DFT results

At the GGA-PBE level, tetragonal LaPd$_2$AsP [I4mm] shows a computed band gap E$_g$ of 0.00 eV.

At the r²SCAN level, the (11-20) surface of TaWC [P3m1] (7.7 Å film) shows a computed band gap E$_g$ of 0.00 eV.

At the HSEsol level, an ultrathin sheet of ordered GeSe$_{0.25}$S$_{0.75}$ shows a computed band gap E$_g$ of 1.66 eV.

According to HSEsol, the (11-20) surface of SnSi3 [P3m1] (8.0 Å film, hydrogen-capped) has a computed band gap E$_g$ of 2.09 eV.

According to HSE06@PBE, the (010) monoclinic GaAl$_3$PAs$_3$ surface [Cm] (10.0 Å slab) has a computed band gap E$_g$ of 1.51 eV.

At the HSE03 level, the (11$\bar{2}$0) trigonal TiSiC$_2$ surface [P3m1] (9.7 Å slab) shows a computed band gap E$_g$ of 1.50 eV.

According to HSE06@PBE, the (100) tetragonal K$_2$HgO$_2$ surface [I4/mmm] (7.8 Å slab) has a computed band gap E$_g$ of 2.75 eV.

According to GGA-PBEsol, the (100) monoclinic TaWGe$_2$Si$_2$ surface [C2/m] (12.3 Å slab) has a computed band gap E$_g$ of 0.00 eV.

According to GGA-PBEsol, the (11-20) surface of LuCuNI [P3m1] (5.6 Å film) has a computed band gap E$_g$ of 1.02 eV.

According to GGA-PBEsol, the (110) orthorhombic Ge$_2$N$_2$O surface [Cmc2$_1$] (14.8 Å slab) has a computed band gap E$_g$ of 2.05 eV.

According to HSE06@PBE, an ultrathin sheet of 2H ε-gallium selenide (1L) has a computed band gap E$_g$ of 2.85 eV. In experiments on GaSe (trilayer, P-6m2), the band gap is 2.3 eV (few layers, film, 3 layers, scanning tunnelling spectroscopy).

According to PW91, the (111) surface of antifluorite Mg2Ge [Fm-3m] (7.3 Å film) has a computed band gap E$_g$ of 0.72 eV. Experiment gives bulk Mg2Ge (antifluorite, Fm-3m) a band gap of 0.54 eV (298 K).